Calculated properties

According to DD-RSH-CAM with spin-orbit coupling, tetragonal double perovskite Ba₂YTaO₆ has a calculated energy by which the lowest direct gap exceeds the band gap with the DD-RSH-CAM functional of 0.00 eV.
According to r²SCAN+rVV10 with HSE06 band edges, the trigonal SiTe₂(10-10)/NaCl-type LiH(100) contact (remark: this method failed a lab check: a barrier's change between two metals on one substrate) has a Schottky barrier Φn of 2.98 eV and a Schottky barrier Φp of 0.982 eV.
According to r²SCAN+rVV10, a cubic SrCl₂(110)/hexagonal CdSe(11-20) junction, lattice match 4 has an ideal work of separation (W_sep) of 0.281 J/m2, a smallest cross-interface atomic separation of 2.58 Å and an interface dipole of -0.875 eV.
According to r²SCAN+rVV10 with HSE06 band edges, a cubic AlSb(111)B/rhombohedral ZnGeO₃(0001) stack has a valence-band edge of AlSb above that of ZnGeO₃ of 3.74 eV and a conduction-band edge of AlSb above that of ZnGeO₃ of 0.829 eV.
According to HSE06 + SOC, the InₓGa₁₋ₓAs (x = 0.8125)/In₀.₄₃₇₅Al₀.₁₂₅Ga₀.₄₃₇₅As heterojunction on InP(001) has a conduction-band edge of In₀.₄₃₇₅Al₀.₁₂₅Ga₀.₄₃₇₅As above that of In₀.₈₁₂₅Ga₀.₁₈₇₅As of 0.285 eV, a valence-band edge of In₀.₈₁₂₅Ga₀.₁₈₇₅As above that of In₀.₄₃₇₅Al₀.₁₂₅Ga₀.₄₃₇₅As of 0.131 eV, a calculated energy gap of In₀.₈₁₂₅Ga₀.₁₈₇₅As of 0.421 eV and a calculated energy gap of In₀.₄₃₇₅Al₀.₁₂₅Ga₀.₄₃₇₅As of 0.837 eV.
According to r²SCAN+rVV10 with HSE06 band edges, an orthorhombic InGaN₂(100) [wurtzite (11-20)]/tetragonal AgAuF₄(100) stack has a valence-band edge of InGaN₂ above that of AgAuF₄ of 0.128 eV and a conduction-band edge of InGaN₂ above that of AgAuF₄ of -0.578 eV.
According to r²SCAN+rVV10, a rock-salt MgO(100)/orthorhombic SrZrO₃(010) junction has an ideal work of separation (W_sep) of 1.88 J/m2, a smallest cross-interface atomic separation of 2.11 Å and an interface dipole of -0.286 eV.
According to r²SCAN+rVV10, a rhombohedral KSmS₂(10-14)/tetragonal Cu₂HgSiTe₄(110) junction has an ideal work of separation (W_sep) of 0.460 J/m2, a smallest cross-interface atomic separation of 2.21 Å and an interface dipole of -1.15 eV.
At the r²SCAN+rVV10 level, 1L HfS₂/NbS₂ shows an unrelaxed separation energy per unit area of 0.258 J/m2, a sheet-to-surface distance of 3.27 Å, a WF of the contact of 6.29 eV and a change in E_vac after adding the 2D layer of -0.122 eV.
At the DFT-r2SCAN level, Tl₂Ge₂O₇ [C2/m, no. 12] shows a bulk modulus B0 of 121 GPa.
At the DFT-r2SCAN level, BN [F-43m] shows a bulk modulus B0 of 392 GPa. In experiments on it, the bulk modulus is 377 GPa (synchrotron powder diffraction in a diamond anvil cell to 66 GPa).
According to r²SCAN+rVV10, a cubic KCl(100)/cuprite Cu₂O(110) junction, lattice match 3 has an ideal work of separation (W_sep) of 0.615 J/m2, a smallest cross-interface atomic separation of 2.18 Å and an interface dipole of -1.07 eV.
At the r²SCAN+rVV10 level, the HfN(001)–W(110) interface shows a separation work of 3.93 J/m2, a work of adhesion Wad (at most 2γ_metal) of 3.93 J/m2, a wetting angle of 89.8 ° and a separation between the metal and substrate slabs of 2.34 Å.
According to r²SCAN+rVV10, a hexagonal BN(0001)/tetragonal AlInAs₂(100) [zincblende (110)] junction has an ideal work of separation (W_sep) of 0.263 J/m2, a smallest cross-interface atomic separation of 3.41 Å and an interface dipole of -0.311 eV.
At the r²SCAN+rVV10 with HSE06 band edges level, a tetragonal CuAlSe₂(110)/zinc-blende BeTe(110) stack shows a valence-band edge of CuAlSe₂ above that of BeTe of -0.502 eV and a conduction-band edge of CuAlSe₂ above that of BeTe of -0.576 eV.
According to r²SCAN+rVV10 with HSE06 band edges, an orthorhombic AlGaN₂(010) [wurtzite (10-10)]/monoclinic Nb₂O₅(001) stack, lattice match 2 has a valence-band edge of AlGaN₂ above that of Nb₂O₅ of 1.52 eV and a conduction-band edge of AlGaN₂ above that of Nb₂O₅ of 1.80 eV.
According to r²SCAN+rVV10, Fm-3m Cu(100) on Cmcm ScGe(111) has an ideal work of separation (W_sep) of 2.37 J/m2, a smallest cross-interface atomic separation of 2.31 Å and a contact potential difference (CPD) of 0.465 eV.
According to r²SCAN+rVV10, Pnma MoO3(100) on P4/nmm BiOF(001) has an ideal work of separation (W_sep) of 0.275 J/m2, a smallest cross-interface atomic separation of 3.03 Å and an interface dipole of 0.183 eV.
At the r²SCAN+rVV10 level, a tetragonal Cu₂HgSiTe₄(001)/cubic PbS(100) junction shows an ideal work of separation (W_sep) of 0.593 J/m2, a smallest cross-interface atomic separation of 2.27 Å and an interface dipole of 0.657 eV.
According to an estimate of the branch point (r²SCAN), MgHg₂ZnS₄ [Pmn2₁, no. 31] has an EBP − E_VBM of 1.26 eV.
At the r²SCAN+rVV10 with HSE06 band edges level, a hexagonal GaN(11-20)/tetragonal Si₃Ge(112) [diamond structure (110)] stack shows a valence-band edge of GaN above that of Si₃Ge of -1.88 eV and a conduction-band edge of GaN above that of Si₃Ge of 0.496 eV.
According to r²SCAN+rVV10 with HSE06 band edges, a cubic CaSe(100)/orthorhombic Sb₂Se₃(100) stack has a valence-band edge of CaSe above that of Sb₂Se₃ of 0.342 eV and a conduction-band edge of CaSe above that of Sb₂Se₃ of 1.85 eV.
According to r²SCAN+rVV10, Ti₃CN [R3m, no. 160] (partner: Mg(0001)) has an adhesion energy per unit area on Mg(0001) calculated with r2SCAN+rVV10 of 3.12 J/m2.
According to r²SCAN+rVV10, R-3m Pt3Te4(0001) on Fm-3m KH(100) has a smallest cross-interface atomic separation of 3.49 Å and an interface dipole of 1.05 eV.
At the r²SCAN+rVV10 with HSE06 band edges level, a cubic Ge(111)/trigonal MgAl₂C₂(0001) stack shows a valence-band edge of Ge above that of MgAl₂C₂ of 0.848 eV and a conduction-band edge of Ge above that of MgAl₂C₂ of -1.01 eV.
At the r²SCAN+rVV10 level, a cubic NaCl(100)/tetragonal CuAlS₂(110) junction shows an ideal work of separation (W_sep) of 0.374 J/m2, a smallest cross-interface atomic separation of 2.30 Å and an interface dipole of -2.07 eV.
According to r²SCAN+rVV10, Ir(001) on CaSnO3(001) (orthorhombic perovskite structure) (remark: this method failed a lab check: a work of adhesion's change between two substrates) has a separation work of 2.28 J/m2, a work of adhesion Wad (at most 2γ_metal) of 2.28 J/m2 and a wetting angle of 111 °.
At the r²SCAN+rVV10 with HSE06 band edges level, P21/m V2O5(001) on Fm-3m PbTe(110) shows a valence-band edge of V₂O₅ above that of PbTe of -2.72 eV and a conduction-band edge of V₂O₅ above that of PbTe of -0.276 eV.
According to r²SCAN+rVV10 with HSE06 band edges, a cubic RbCl(100)/cubic BaSe(100) stack has a valence-band edge of RbCl above that of BaSe of -2.72 eV and a conduction-band edge of RbCl above that of BaSe of 0.903 eV.
According to r²SCAN+rVV10, P63/mmc InSe(0001) on P-3m1 La2O3(0001) has an ideal work of separation (W_sep) of 0.405 J/m2, a smallest cross-interface atomic separation of 3.41 Å and an interface dipole of -0.173 eV.
At the DFT-r2SCAN level, the (10-11) surface of Y3CuGeS7 [P63] shows a surface energy of 0.74 J/m2.
At the HSE06 + SOC level, the InₓGa₁₋ₓAs (x = 0.875)/In₀.₃₁₂₅Al₀.₆₈₇₅As₀.₇₅Sb₀.₂₅ heterojunction on GaSb(001) shows a conduction-band edge of In₀.₃₁₂₅Al₀.₆₈₇₅As₀.₇₅Sb₀.₂₅ above that of In₀.₈₇₅Ga₀.₁₂₅As of 0.902 eV, a valence-band edge of In₀.₈₇₅Ga₀.₁₂₅As above that of In₀.₃₁₂₅Al₀.₆₈₇₅As₀.₇₅Sb₀.₂₅ of -0.0164 eV, a calculated energy gap of In₀.₈₇₅Ga₀.₁₂₅As of 0.218 eV and a calculated energy gap of In₀.₃₁₂₅Al₀.₆₈₇₅As₀.₇₅Sb₀.₂₅ of 1.10 eV.